[PBE] ilmenite-type LiAsO3: average volume per atom = 10.0 Å³ per atom; vs measured: volume 9.48 Å³/atom (diffraction)
[r2SCAN+rVV10] CsMnSb (P4/nmm): average volume per atom = 33.2 Å³ per atom
[r2SCAN] K3OCl (No. 167): average volume per atom = 26.8 Å³ per atom
[r2SCAN+U+rVV10] CrF2 (No. 14): average volume per atom = 12.8 Å³ per atom; vs measured: volume 12.96 Å³/atom (diffraction)
[r2SCAN] BaCdOS (Pnma): average volume per atom = 24.4 Å³ per atom
[r2SCAN+rVV10] Cs8Co2S6Br3 (P1): average volume per atom = 35.3 Å³ per atom
[r2SCAN] BaNbO3 (No. 194): average volume per atom = 14.6 Å³ per atom; vs measured: BaNbO3 (Pm-3m): volume 13.18 Å³/atom (diffraction)
[r2SCAN+U+rVV10] lepidocrocite (FeO(OH)) (No. 36): average volume per atom = 9.2 Å³ per atom; vs measured: volume 9.32 Å³/atom (diffraction)
[r2SCAN+rVV10] CsPF6 (Fm-3m): average volume per atom = 24.1 Å³ per atom
[HSE06] chalcopyrite LiInTe2 (I-42d): average volume per atom = 33.5 Å³ per atom
[r2SCAN] Sm4Fe3PdO12 (P-1): average volume per atom = 11.8 Å³ per atom
[r2SCAN] ReCoSi (No. 63): average volume per atom = 11.6 Å³ per atom